Simulation summary

rVV10 gives C10H6S2 [P-1] (at 1 GPa) a calculated minimum direct energy gap of 2.223 eV.

DD-PBE0 predicts that hexachlorobenzene (perchlorobenzene) has a calculated minimum direct energy gap of 5.771 eV.

DFT (PBEsol) predicts that PbGe3Te4 [R3m] has a calculated minimum direct energy gap of 0.517 eV.

hybrid DFT (HSE06) gives NaCu3Se2 [R-3m] a calculated minimum direct energy gap of 0.840 eV.

HSE12s gives Ga2MgTe4 [I422] (at 2 GPa) a calculated minimum direct energy gap of 0.186 eV.

sX-LDA gives alpha-cristobalite silicon dioxide a calculated minimum direct energy gap of 7.099 eV and a direction-averaged hole mass m_h (harmonic mean) of 1.869 m₀. In experiments on SiO2 (P42/mnm), the optical gap is 8.75 eV (single crystal, 290 K, optical absorption threshold).

HSE06+D3 predicts that tetradymite-type Bi2SeTe2 (+1.5% uniaxial strain along [1-100], other dimensions held) has a calculated minimum direct energy gap of 0.618 eV, a strain energy per atom of 2.172 meV/atom and a uniaxial stress (tension positive) of 1.128 GPa. Experiment gives unstrained Bi2SeTe2 (R-3m) a band gap of 0.3 eV.

HSE06+D3(BJ) predicts that C4Cl3CoO4Ge [R3] has a calculated minimum direct energy gap of 4.671 eV, a shear modulus (VRH average) of 3.49 GPa, a VRH Young's modulus of 9.15 GPa, an elastic tensor component C11 of 13.92 GPa, an elastic tensor component C12 of 7.44 GPa and an elastic tensor component C13 of 2.36 GPa.

HSE06@PBE gives SnGe2SiO8 [Cmmm] (-0.8% uniaxial strain along [010]) a calculated minimum direct energy gap of 3.807 eV.

GLLB-SC gives BCuSSe [Cc] (at 16 GPa) a calculated minimum direct energy gap of 2.034 eV.

MS1 predicts that BrClH2O2PbSr [P3m1] has a calculated minimum direct energy gap of 4.121 eV.

rev-vdW-DF2 gives SiCl3At [Pmn21] (on the lattice of SiBr3At) a calculated minimum direct energy gap of 3.457 eV.

LC-ωPBE gives lanthanum pyrosilicate [C2/m] (at 10 GPa) a calculated minimum direct energy gap of 11.98 eV and a median ħω of optical transitions of 18.59 eV.

DFT (PBEsol) predicts that ordered Sn0.5Si0.5O2 [P312] has a calculated minimum direct energy gap of 1.938 eV.

DFT (PBEsol) predicts that BaSrTi2Sn4O12 [I4mm] (+2% biaxial strain in the (001) plane, other dimensions held) has a calculated minimum direct energy gap of 1.494 eV.

HSE06+D3(BJ) gives C6H6F8O6 [C2/c] (at 3 GPa) (remark: doubtful: the cell may not be fully relaxed) a calculated minimum direct energy gap of 6.590 eV.

DSH predicts that Cs2CuKRb2Sb2 [R-3m] has a calculated minimum direct energy gap of 1.748 eV.

GW (G0W0@HSE06) gives dibromogermane [C2/c] a calculated minimum direct energy gap of 7.323 eV.

DFT (PBEsol) gives ordered AlAs0.375Sb0.625 [R3m] (at 4 GPa) a calculated minimum direct energy gap of 0.471 eV.